Computed values

compound & space group & case & functional & result & expt. \\
\hline
NiN2H6Cl2 & Cm, monoclinic & - & a learned potential, on a structure that the potential relaxed and DFT didn't & volume by a learned potential, on a structure that it relaxed and DFT didn't 10.86 Å³ per atom; formation energy by a learned potential, on a structure that it relaxed and DFT didn't -0.583 eV per atom; energy above rivals by a learned potential, on a structure that it relaxed and DFT didn't 45 meV per atom & - \\
BPSe3 & P213, cubic & - & HSE06 hybrid DFT & calculated least direct gap 2.98 eV & - \\
ScZrGe & I4/mmm & - & r2SCAN meta-GGA & density 5.62 g/cm³; energy above competing phases 85 meV/atom; cohesive energy 5.26 eV/atom; states at Fermi level 0.86 per eV per atom & - \\
Sr2PbO4 & Pbam, orthorhombic & - & r2SCAN meta-GGA & electronic permittivity by r2SCAN 4.25 & - \\
KCuSc2S4 & Cmcm, orthorhombic & - & r²SCAN+rVV10 & volume 19.9 Å³ per atom & - \\
Ti2ClF5 & Cm, monoclinic & - & r²SCAN+U & volume 17.1 Å³ per atom & - \\
CsAg2F5 & I41md, tetragonal & - & r2SCAN meta-GGA & calculated least direct gap 0.53 eV & - \\
perovskite MnVO3 & Pnma & - & r²SCAN+U & volume 10.0 Å³ per atom & - \\
VNBr2 & C2/m, monoclinic & - & HSE06+D3 & formation energy -1.06 eV per atom & - \\
VFe2B2 & Pmmn & pH: 7 & a Pourbaix diagram (r²SCAN, with tabulated energies of ions and oxides) & driving force to decompose in water at pH 7 and 1.23 V 5.27 eV per atom; share of its atoms other than O and H that dissolve or leave as gas at pH 7 and 1.23 V 60 %; volume of the solids with oxygen that it turns into at pH 7 and 1.23 V, over its own 1.1 & - \\
γ-AlO(OH) & Cmc21, orthorhombic & - & r²SCAN+rVV10 & density 3.15 g/cm³; energy above competing phases 14 meV/atom; cohesive energy 5.48 eV/atom & AlO(OH) (diaspore, α, Pnma): density = 3400 kg/m³ (298 K) \\
HgO & P4122, tetragonal & - & HSE06 hybrid DFT & calculated band gap 2.67 eV & HgO (montroydite, Pnma): band gap = 1.9 eV \\
CdZn2V6O12 & I-4, tetragonal & - & r²SCAN+U & net magnetic moment 0.00 μB per atom & - \\
Li3Ni4O8 & C2/m, monoclinic & - & r²SCAN+U & largest atomic moment 0.97 μB; magnetisation 0.09 T; lead of parallel spins over the best other order -5 meV per magnetic atom & - \\
CsCl-type CsF & - & - & r2SCAN meta-GGA & volume 24.0 Å³ per atom & CsF (Fm-3m): volume = 27.11 Å³/atom (diffraction) \\
CsLaZnTe3 & Cmcm, orthorhombic & - & DFT (PBE) & volume 40.6 Å³ per atom & volume = 37.97 Å³/atom (153 K, diffraction) \\